compound, symmetry, case, theory, remark, result, measured
Ti3Mo3CN5, P3m1, -, r2SCAN, -, V/N 9.9 Å³ per atom, -
AlCW2, P63/mmc, shear strain of +3.38% between the [11-20] and [0001] directions, r2SCAN, -, average nearest-neighbor distance 2.266 Å; shortest Al–X distance (X in the first shell) 2.725 Å; longest Al bond length in the first coordination shell 2.983 Å, -
Pr2S2Te, I4/mmm, -, MACE-MPA-0 (machine-learned potential), without LO-TO splitting, ω_max(Γ) 285 cm^-1, -
Cu2HgSeSiTe3, Cm, "Cm ordering, 50% unlike pairs", HSE06, doubtful: it includes the strain energy of another functional's geometry, formation enthalpy -0.18 eV/atom, -
S2Sc2Te, Immm, "+3% equibiaxial strain in (001), other strain components zero", GW (G0W0@r2SCAN), -, "calculated direct gap E_g,dir 2.639 eV", -
BaO3Sr3, Ima2, -, SevenNet-l3i5 (machine-learned potential), -, V/N 28.2 Å³ per atom, -
lead(IV) oxide, I41/amd, -, r2SCAN, doubtful: the gap is so narrow that the bands may be crossed or inverted, calculated electronic band gap 0.13 eV, "PbO2 (β, P42/mnm): optical gap = 1.7 eV"
InNi3, Pm-3m, shear strain of +3% between the [001] and [110] directions, r2SCAN, -, average nearest-neighbor distance 2.588 Å; shortest Ni–X distance (X in the first shell) 2.588 Å; longest Ni bond length in the first coordination shell 2.643 Å, -
MgCd2HgSe4, P3m1, -, r2SCAN, -, θ_D from the mean sound velocity 180.3 K, -
Cs2NbS4V, P-6m2, -, r2SCAN, -, bulk elastic modulus 70 GPa, -
platinum, -, -1.2% uniaxial deformation along [001], PBEsol, -, V/N 15.1 Å³ per atom, unstrained Pt (Fm-3m): volume = 15.08 Å³/atom (diffraction)
CGe2Si2, Imm2, (100)-plane biaxial strain: -3.6%, TM, -, calculated electronic band gap 0.00 eV, -
C14H4I6N4, P-1, -, r2SCAN+D3(BJ), doubtful: two programs disagree under rVV10, b lattice parameter 8.641 Å, -
MnRh2Ti, Pmmm, -, PBEsol+DMFT, -, largest paramagnetic-state d-shell local moment at long times 3.580 μB; largest instantaneous d-shell magnetic moment 3.744 μB, -
GaMn6Pb5Zr, P-6m2, -, HSE06, not the ground state, V/N 21.4 Å³ per atom, -
lithium azide, R-3m, -, MACE-MPA-0 (machine-learned potential), doubtful: the cell is unstable against strain in DFT, shear modulus (VRH average) 18.26 GPa; Young's modulus (Voigt–Reuss–Hill average) 46.51 GPa; second-order elastic constant C11 60.46 GPa; second-order elastic constant C12 18.68 GPa; second-order elastic constant C13 13.07 GPa; second-order elastic constant C33 104.0 GPa, -